DFT results

[DFT (r2SCAN)] C5Si2Ta2V (P3m1, trigonal): formation energy from the elements = -0.1 eV atom⁻¹
[DFT-PBEsol] Hf2Zr2CN3 (Pmm2): density of states within about 0.2 eV of the Fermi energy = 0.301 states/eV per atom, VRH shear modulus G = 176.6 GPa, E_VRH = 434.3 GPa, Hill-averaged Poisson ratio = 0.230, isotropic aggregate V_P = 6.950 km s⁻¹, transverse sound velocity v_t of the polycrystalline aggregate = 4.117 km s⁻¹
[DFT-PBEsol] AgInO4Zn2 (I-42m, tetragonal), -2% uniaxial deformation along [110]: volume = 14 A^3/atom
[DFT-PBEsol] zinc sulfide (R3m, rhombohedral), at the lattice parameters of ZnSe (remark: without LO-TO splitting): highest Γ-point phonon frequency = 279 cm-1 [experiment: unstrained ZnS (F-43m): highest zone-centre phonon = 277 cm⁻¹ (Raman scattering at room temperature)]
[hybrid DFT (HSE06)] Al5Ba2GaMg2 (C222, orthorhombic): calculated band gap = 0.0 eV
[MACE-MPA-0 (machine-learned potential)] PdPtAgGa (I4/mmm), +1% biaxial strain in the (001) plane: lowest zone-center optical phonon frequency (negative if imaginary) = 66.42 cm-1
[DFT-PBEsol] O5Os2 (C2/m, monoclinic): average distance from the Os site to its 6 nearest neighbors = 1.940 Å
[DFT-PBEsol] GaMgPd2 (P6_3/mmc, hexagonal): volume = 16 A^3/atom
[DFT (r2SCAN)] GePdTi (P-6m2, hexagonal): bulk resistivity at room temperature = 25 μΩ cm
[PET-OMAD-S (machine-learned potential)] Ga2Sb (P6_3/mmc, hexagonal), -1.2% uniaxial deformation along [0001]: lowest zone-center optical phonon frequency (negative if imaginary) = 11.88 cm-1
[hybrid DFT (HSE06)] Ag2HfZn (Fm-3m, cubic): elastic stiffness c44 = 62.78 GPa, Hill-averaged Poisson ratio = 0.389
[r2SCAN+D3(BJ)] Bi4Cl4OSSe2 (Cm, monoclinic): crystallographic density D_x = 6.045 g/cm^3, avg. NN distance r_NN = 2.616 Å, lattice constant a = 23.02 Å, length of lattice vector b = 3.945 Å, lattice parameter c = 7.531 Å, ∠(a, c) of the conventional cell = 108.0 degrees
[PET-MAD-S 1.6 (machine-learned potential)] ordered Sc2In0.5Al0.5 (P-6m2, hexagonal), strained +1.5% in shear between [0001] and [1-100]: elastic strain energy = 0.572 meV/atom, tangential stress = 0.594 GPa
[PBEsol+DMFT] GeMo2 (I4/mmm, tetragonal): largest persistent d-electron local moment in the paramagnet = 0.123 μ_B, max. d-shell μ_inst = 1.756 μ_B, quasiparticle mass renormalization = 1.111
[BEEF-vdW] PdRuSi (P4/nmm, tetragonal): density of states within about 0.4 eV of the Fermi energy = 0.937 states/eV per atom
[TM] Ru3Ti (Pm-3m, cubic): formation energy from the elements = -0.2 eV atom⁻¹